According to r2SCAN+D3(BJ), vanadium(IV) oxyfluoride in Imm2 (moments aligned ↑↑↓↓) has a largest spin moment on one atom of 1.061 μB.
At the HSE06 hybrid DFT level, Eu2GeN2O2 in P-3m1 shows a largest spin moment on one atom of 5.904 μB.
According to DFT-LDA, Mg2MnSe3 in Imm2 (at 4 GPa) has a largest spin moment on one atom of 4.016 μB, a magnetocrystalline anisotropy (positive for an easy axis) of -0.018 meV/atom, a magnetocrystalline anisotropy per volume (positive for an easy axis) of -0.122 MJ/m³ and an orbital moment of the most magnetic element of 0.015 μB.
According to DFT (PBEsol), AlMnLa3S7 in P6_3 (↑↓↑↓ spin stacking of (0001) planes) has a largest spin moment on one atom of 3.895 μB and an energy relative to the ferromagnetic start of -207.6 meV per Mn atom.
According to HSE06 hybrid DFT, Mn2PbHgTe4 in C2/m (keeping the HgPbZn2Te4 lattice) has a largest spin moment on one atom of 4.455 μB.
According to OFR2, TiRbBr3 in P6_3/mmc (remark: doubtful: the k-mesh, or the interpolation on it, may be too coarse) has a largest spin moment on one atom of 1.076 μB.
At the rVV10+U level, U3O8 in Cmmm (started as Cmmm) shows a largest spin moment on one atom of 0.878 μB.
At the r2SCAN+rVV10 level, GaCrInF6 in C2 shows a largest spin moment on one atom of 3.312 μB.
According to r2SCANh, FeTeMoO6 in P2_12_12 (remark: not the ground state) has a largest spin moment on one atom of 3.687 μB.
At the DFT (PBEsol) level, MoVF6 in R-3 shows a largest spin moment on one atom of 2.326 μB.
In experiments on Sr2NiWO6 (I4/m), the ordered moment is 1.9 μB (for Ni, give or take 0.2, at 1.5 K, by neutron diffraction, on a powder). According to PBEsol+U, strontium nickel tungstate in I4/m (+2% strain applied along the [001] axis) has a largest spin moment on one atom of 1.776 μB.
According to TASK, YGdO4 in Cm has a largest spin moment on one atom of 6.744 μB.